{"formula": "half-Heusler ZrRuSb", "case": "Si on the Sb site, 1 of 8 replaced", "xc": "r²SCAN", "cell parameter a [Å]": 6.284, "average of the 4 shortest interatomic distances from the doping site [Å]": 2.660, "relative variation of the volume per atom [%]": -1.409}
{"formula": "β-WB(100) surface", "sg": "Cmcm", "case": "slab thickness = 6.3 Å", "xc": "r²SCAN", "near-Fermi-level density of states (DOS, window half-width ≈ 0.2 eV) [states/eV per atom]": 0.402}
{"formula": "ScIr2Ga4(0001) surface", "sg": "R-3m", "case": "slab thickness = 6.9 Å", "xc": "HSE06", "near-Fermi-level density of states (DOS, window half-width ≈ 0.2 eV) [states/eV per atom]": 0.479}
{"formula": "La2Au3GaAl4", "sg": "P-4m2", "case": "neutral Al-on-La antisite, 30-atom supercell, referenced to the pure elements", "xc": "MS-PBEl", "remark": "doubtful: it includes the strain energy of another functional's geometry", "E_f [eV]": 3.7}
{"formula": "Rb2TiBr4I2(010) surface", "sg": "C2/m", "case": "slab thickness = 7.5 Å", "xc": "r²SCAN", "ionization potential [eV]": 6.4}
{"formula": "SrPtZn", "sg": "P-62m", "case": "(10-10) surface, 18.8 Å film", "xc": "LDA", "near-Fermi-level density of states (DOS, window half-width ≈ 0.2 eV) [states/eV per atom]": 0.292}
{"formula": "PdCoO2 delafossite", "case": "Rh on the Pd site, doped with 14.3% rhodium", "xc": "PBEsol+DMFT", "largest long-lived d-shell local moment in the paramagnetic state [μ_B]": 0.287, "maximum short-time (τ = 0) d-shell moment [μ_B]": 1.374}
{"formula": "H3CdSI3", "sg": "P1", "case": "2D sheet, 1 monolayer", "xc": "PET-OMAD-S+D3(BJ) (machine-learned potential)", "E_form [eV per atom]": -0.4}
{"formula": "half-Heusler ZrPdGe", "case": "Hf on the Zr site, 1 of 8 replaced", "xc": "HSE06", "remark": "doubtful: it includes the strain energy of another functional's geometry", "ΔE_sub [eV]": 0.2}
{"formula": "Co2AlSi", "case": "(110)-oriented film, film thickness ~8 Å, plane indexed on the ordered lattice", "xc": "PBEsol", "remark": "doubtful: a missing or small moment may come from starting with too little spin, or none", "near-Fermi-level density of states (DOS, window half-width ≈ 0.2 eV) [states/eV per atom]": 0.875}
{"formula": "Pt2Si3(10-10) surface", "sg": "P6_3/mmc", "case": "slab thickness = 13.5 Å", "xc": "SG4", "near-Fermi-level density of states (DOS, window half-width ≈ 0.2 eV) [states/eV per atom]": 0.417}
{"formula": "ScPt2Ag", "sg": "I4/mmm", "case": "neutral Ag-on-Pt antisite, 32-atom cell", "xc": "PBEsol", "near-Fermi-level density of states (DOS, window half-width ≈ 0.4 eV) [states/eV per atom]": 0.352}
{"formula": "Ti2CoPd", "sg": "Cmmm", "xc": "PBEsol", "near-Fermi-level density of states (DOS, window half-width ≈ 0.4 eV) [states/eV per atom]": 1.173, "Hill-averaged shear modulus G_H [GPa]": 46.93, "polycrystalline Young's modulus (Hill) [GPa]": 129.6, "Poisson's ratio ν_H in the Hill approximation": 0.381, "longitudinal sound velocity v_l (polycrystalline) [km/s]": 5.577, "speed of sound (shear waves, polycrystal) [km/s]": 2.443}
{"formula": "Cs3K3TeS2Se3", "sg": "R3", "xc": "HSE06", "E_form [eV per atom]": -1.0}
{"formula": "Nb2CN", "sg": "Cmc2_1", "case": "As on the N site, 1 of 8 replaced", "xc": "LDA", "remark": "doubtful: it includes the strain energy of another functional's geometry", "ΔE_sub [eV]": 4.5}
{"formula": "AgAlTe2", "case": "(010) film, about 9 Å thick ({110} on the underlying cubic axes), with Se for the outermost Te", "xc": "PBEsol", "conduction band minimum below the vacuum level [eV]": 4.3}
{"formula": "K4CdCl6", "sg": "R-3c", "case": "Hg substituting for Cd, 1 in 4", "xc": "DSH", "calculated largest energy gap near the Fermi level [eV]": 6.760, "calculated energy separation between the highest filled and lowest empty states [eV]": 6.760}
{"formula": "Zr2TiGeO8", "sg": "P2", "case": "Pd on the Ge site, 1 of 4 replaced", "xc": "HSE06", "cell parameter a [Å]": 5.468, "lattice constant b [Å]": 5.488, "c [Å]": 5.701, "average of the 6 shortest interatomic distances from the doping site [Å]": 1.987, "relative variation of the volume per atom [%]": 0.620}
{"formula": "BiNbO4", "sg": "C2/c", "xc": "MACE-MPA-0 (machine-learned potential)", "remark": "without LO-TO splitting", "highest Γ-point phonon frequency [cm-1]": 713, "experiment": "BiNbO4 (Pnna): highest zone-centre phonon = 894 cm⁻¹ (powder, Raman scattering at room temperature)"}
{"formula": "V5Pd(100) surface", "sg": "C2/m", "case": "slab thickness = 8.9 Å", "xc": "PBEsol", "work function [eV]": 4.0}
{"formula": "CsZnBr3", "sg": "C2/m", "case": "(110) surface, 7.7 Å film", "xc": "WC", "conduction band minimum below the vacuum level [eV]": 2.5}
{"formula": "Sc2Pd5Au5", "sg": "C2/m", "case": "Cd on the Au site (next to 4 Au, 6 Pd and 2 Sc), 1 of 15 replaced", "xc": "HSE06", "near-Fermi-level density of states (DOS, window half-width ≈ 0.4 eV) [states/eV per atom]": 0.251}
{"formula": "Pd8Cu(110) surface", "sg": "I4/mmm", "case": "slab thickness = 11.5 Å", "xc": "EAM (force field)", "surface energy per unit area [J m⁻²]": 1.7}
{"formula": "CoAg(11-20) surface", "sg": "P3m1", "case": "slab thickness = 4.0 Å", "xc": "r²SCAN", "near-Fermi-level density of states (DOS, window half-width ≈ 0.2 eV) [states/eV per atom]": 0.471, "maximum local spin moment [μ_B]": 2.088}
{"formula": "LaAg2Al3", "sg": "P6/mmm", "xc": "r²SCAN", "cell parameter a [Å]": 5.600, "c [Å]": 4.384}
{"formula": "Sr3ScIn12", "sg": "P4/mmm", "case": "neutral In-on-Sr antisite (site 1 of 2), simulation box of 32 atoms", "xc": "r2SCAN+SOC", "near-Fermi-level density of states (DOS, window half-width ≈ 0.4 eV) [states/eV per atom]": 0.477}
{"formula": "SiO2", "sg": "P1", "case": "S on the O site (site 8 of 8), 1 of 40 replaced", "xc": "GW (G₀W₀@r2SCAN)", "calculated largest energy gap near the Fermi level [eV]": 8.239, "calculated energy separation between the highest filled and lowest empty states [eV]": 8.239, "experiment": "undoped SiO2 (hexagonal, P3121): band gap = 8.9 eV (direct)"}
{"formula": "IrCo6Ni5(001) surface", "sg": "Immm", "case": "slab thickness = 5.2 Å", "xc": "PBEsol+DMFT", "largest long-lived d-shell local moment in the paramagnetic state [μ_B]": 1.692, "maximum short-time (τ = 0) d-shell moment [μ_B]": 1.906}
{"formula": "MgPt2Ni", "sg": "I4/mmm", "xc": "r²SCAN", "calculated band gap [eV]": 0.0}
{"formula": "GaAl2N3(100) surface", "sg": "I-4m2", "case": "slab thickness = 6.3 Å", "xc": "SevenNet-l3i5 (machine-learned potential)", "surface energy per unit area [J m⁻²]": 2.0}
{"formula": "Li2BaCd2Ge2(10-11) surface", "sg": "R-3m", "case": "slab thickness = 7.8 Å", "xc": "PBEsol", "calculated band gap [eV]": 0.0}
{"formula": "LaPt2Ag3", "sg": "P6/mmm", "case": "neutral Ag-on-Pt antisite, 36-atom cell, from the pure elements", "xc": "PBEsol", "E_f [eV]": 0.5}